How well do first-principles methods describe Na2Mn2(C2O4)(SO3)2·2H2O (C2/c)?

Volume. Calculations give 11.5 Å³/atom with r2SCAN+U+rVV10. Measurements give 11.71 Å³/atom (296 K, diffraction).